Formula	Space group	experiment	Method	Result
PaI$_4$Cl	I4/m	-	r²SCAN shifted to the HSE06 gap+SOC	refractive index at 589 nm (E ⊥ c) 2.65; refractive index n$_c$ at 589 nm 2.18
ScNi$_2$Au	P4/mmm	-	DFT (r2SCAN)	elastic stiffness C11 242 GPa; elastic stiffness C12 121 GPa; elastic stiffness C13 125 GPa; elastic stiffness C33 225 GPa; elastic stiffness C44 90.6 GPa; elastic stiffness C66 79.7 GPa
Sr$_2$SnS$_4$	P2$_1$/m	-	r²SCAN+rVV10	minimum tin–sulfur bond distance d$_{min}$ 2.36 angstrom; minimum strontium–sulfur bond distance d$_{min}$ 2.97 angstrom
TlIrO$_3$	R$\bar{3}$	-	r²SCAN+rVV10	Tl 6s orbital occupancy per atom 1.7; occupied Tl 6s band center relative to the Fermi level -4.04 eV; Tl 6p orbital occupancy per atom 0.7; occupied Tl 6p band center relative to the Fermi level -4.28 eV; Ir 5d orbital occupancy per atom 6.5; occupied Ir 5d band center relative to the Fermi level -4.09 eV
B2 ZrPd	Pm$\bar{3}$m	-	DFT (r2SCAN)	⟨V$_{Bader}$⟩(Zr) 14.6 Å³; ⟨V$_{Bader}$⟩(Pd) 22.6 Å³
ZrBr	R$\bar{3}$m	-	r²SCAN+rVV10	Im ε$_{inter}$ at ħω = 3 eV 19; Im ε$_{inter}$ at ħω = 5 eV 8.8
La$_2$MnScS$_5$	Cmc2$_1$	-	DFT (r2SCAN)	formation energy -2.1 eV per atom
Cu3CdCl8	C2/m	-	r²SCAN+U+rVV10	minimum copper–chlorine bond distance d$_{min}$ 2.29 angstrom; minimum cadmium–chlorine bond distance d$_{min}$ 2.53 angstrom
Sr$_2$AcNpN$_4$	P2/m	-	DFT (r2SCAN)	Np 5f orbital occupancy per atom 3.8; band center ε_5f − E$_{VBM}$ of occupied Np states -1.24 eV; N 2p orbital occupancy per atom 4.1; band center ε_2p − E$_{VBM}$ of occupied N states -2.15 eV
SrO$_2$	Pnma	SrO2 (I4/mmm): volume = 13.76 Å³/atom (diffraction)	DFT (r2SCAN)	average volume per atom 15 A^3/atom
FrNa$_2$Be$_6$(BO$_3$)$_5$	C2	-	r²SCAN shifted to the HSE06 gap	long-wavelength index of refraction 1.56; ε$_{inf}$ 2.43; n at 589 nm 1.57; Δn(λ → ∞) 0.038; birefringence (λ = 589 nm) 0.039; Abbe number 78
TaRuSi	Ima2	-	DFT (r2SCAN)	minimum ruthenium–silicon bond distance d$_{min}$ 2.44 angstrom; minimum tantalum–silicon bond distance d$_{min}$ 2.56 angstrom
Ta$_4$FeGa	P4/mcc	-	DFT (r2SCAN)	elastic stiffness C11 338 GPa; elastic stiffness C12 135 GPa; elastic stiffness C13 124 GPa; elastic stiffness C33 370 GPa; elastic stiffness C44 126 GPa; elastic stiffness C66 115 GPa
Tl$_3$TeS$_3$	C2/m	-	r²SCAN+rVV10	average Tl Bader charge 0.56 e; average Te Bader charge 0.79 e; average S Bader charge -0.82 e
C16H12MnN2O4	P-1	-	r²SCAN+rVV10	electron effective mass m* (in-plane) 1.9 mₑ; density of states effective mass for electrons 2.1 mₑ; N$_c$ at 300 K 7.4e+19 cm^-3; energy difference from the first conduction band to the next with the same spin 0.27 eV; hole DOS mass m$_{dh}$ 16 mₑ; N$_V$ (300 K) 1.7e+21 cm^-3
Pt3TeS8	R-3m	-	r²SCAN+rVV10	calculated direct gap E$_g$,dir with spin-orbit coupling included 0.39 eV
MgCrIn$_5$	P4/mmm	-	DFT (r2SCAN)	formation energy 0.0 eV per atom
H2MnS2	C2/m	-	r²SCAN+rVV10	Curie–Weiss temperature 71 K
RbCu$_2$TaTe$_4$	Ama2	-	r²SCAN+rVV10 shifted to the HSE06 gap	calculated E$_{onset}$ − E$_g$ 0.23 eV; energy at which direct absorption first reaches 10 per micrometre 2.40 eV; direct absorption coefficient at 589 nm 2.8 per μm; η$_{max}$ of an ideal 0.5 μm thick solar cell (direct transitions only) 19.9 %
SrYCu2O5	P4/mmm	-	DFT (r2SCAN)	largest local spin moment inside an integration sphere 0.64 Bohr magnetons
Ag$_2$CuPdCl$_6$	P1	-	r²SCAN+rVV10 shifted to the HSE06 gap	refractive index n for 589 nm light polarised at 43° to the c axis 2.18; RI at 589 nm (vibration direction 29° from b) 2.81; refractive index n for 589 nm light polarised at 60° to the c axis 2.85
HfZr5Si4	P4/m	-	DFT (r2SCAN)	first-neighbor distance r(Si–Si) 2.46 angstrom; minimum zirconium–silicon bond distance d$_{min}$ 2.76 angstrom; minimum hafnium–silicon bond distance d$_{min}$ 2.80 angstrom
YCuGa2	Cmmm	-	DFT (r2SCAN)	absorption cross section per unit volume of a small sphere in water from 400 to 700 nm 20 μm²/μm³; absorption cross section per unit volume of a small sphere in water from 700 to 1350 nm 7.4 μm²/μm³
MnCoP$_6$	C2/m	-	DFT (r2SCAN)	net spin moment 0.2 μB/atom
Ba$_4$Pd$_2$Zn	Cm	-	DFT (r2SCAN)	minimum palladium–zinc bond distance d$_{min}$ 2.69 angstrom; first-neighbor distance r(Pd–Pd) 3.09 angstrom; minimum barium–palladium bond distance d$_{min}$ 3.19 angstrom; minimum barium–zinc bond distance d$_{min}$ 3.26 angstrom
Cr$_2$(CN$_2$)$_3$	R$\bar{3}$c	-	DFT (r2SCAN)	average Cr Bader charge 1.78 e; average C Bader charge 1.82 e; average N Bader charge -1.50 e
La2CoGa10	I4/mmm	-	DFT (r2SCAN)	⟨V$_{Bader}$⟩(La) 22.9 Å³; ⟨V$_{Bader}$⟩(Co) 14.7 Å³; ⟨V$_{Bader}$⟩(Ga) 18.5 Å³
Sr2CuO2F2	I4/mmm	-	r²SCAN+U	modulus of the copper nuclear quadrupole coupling e²Qq/h 37.4 MHz; highest-frequency Cu NQR line 18.7 MHz; electric field gradient V$_{zz}$ at O 9.68 ×10²¹ V/m²; asymmetry parameter of the electric field gradient at O 0.50; modulus of the oxygen nuclear quadrupole coupling e²Qq/h 5.99 MHz; highest-frequency O NQR line 1.72 MHz
Bi$_2$Cu$_2$InO$_4$Te$_2$	I4/mmm	-	r²SCAN+rVV10	average volume per atom 18 A^3/atom
MgV$_2$O$_2$F$_6$	P1	-	r²SCAN+U	μ_0M_s 0.15 T
Zr2RhGa2	P4/mbm	-	DFT (r2SCAN)	Im ε$_{inter}$ at ħω = 3 eV 14; Im ε$_{inter}$ at ħω = 5 eV 7.3
Sr$_2$Pd$_{15}$Au$_2$	R$\bar{3}$m	-	DFT (r2SCAN)	absorption cross section per unit volume of a small sphere in water from 400 to 700 nm 20 μm²/μm³; absorption cross section per unit volume of a small sphere in water from 700 to 1350 nm 4.8 μm²/μm³